First-principles data

InGaP2 (Pmn21), -2.25% biaxial strain in the (001) plane, other dimensions held by GGA-PBE (remark: doubtful) => average high-frequency dielectric constant 10.71, mean long-wavelength refractive index 3.272
HgCdS2 (No. 156), biaxial ε∥ = +1.6%, (10-10) plane by HSE06@PBE => computed bandgap 1.04 eV
WMoN2 (No. 164) by PET-OMAD-S (machine-learned potential) => cell volume per atom 9.9 Å3/atom
wurtzite cadmium(II) selenide (No. 186), biaxial ε∥ = +1.6%, (0001) plane by bond-order (force field) => lowest zone-center optical phonon frequency (negative if imaginary) 60.30 cm-1
In2CS (No. 156), biaxial ε∥ = +1%, (0001) plane by GGA-PBEsol => lattice parameter along the a axis 3.828 Å, unit-cell edge length c 6.590 Å, calculated density 5.435 g/cc, avg. NN distance rNN 2.278 Å, shortest center-to-vertex distance in the S coordination polyhedron 2.556 Å, maximum first-shell bond length around sulfur 2.744 Å
Ag2ClBr (P4/nmm) by HSE06@PBE => computed lowest direct band-gap energy E_dir 3.647 eV
demicheleite-(Br) (BiSBr) (Pnma), +2.25% uniaxial strain along [010] by PBE0@PBE => computed bandgap 3.11 eV [measured: unstrained BiSBr (Pnma): band gap = 1.95 eV (experimental value quoted from Springer Materials)]
HfSrO2 (No. 160) by GGA-PBEsol => cell volume per atom 18.2 Å3/atom
SnAuIn2 (No. 164) by LDA (remark: doubtful: it includes the strain energy of another functional's geometry) => ΔHf -0.01 eV/atom
ZnSn2CaO4 (No. 99) by rVV10 => cell volume per atom 15.8 Å3/atom
Cu2HOI (Pnma), at 4 GPa by GGA-PBEsol => lattice parameter along the a axis 9.473 Å, cell parameter along the b axis 4.944 Å, unit-cell edge length c 6.495 Å, calculated density 5.917 g/cc, avg. NN distance rNN 1.694 Å, shortest center-to-vertex distance in the O coordination polyhedron 0.982 Å
InZr3N4 (No. 221) by SevenNet-0 (machine-learned potential) => ΔHf -1.12 eV/atom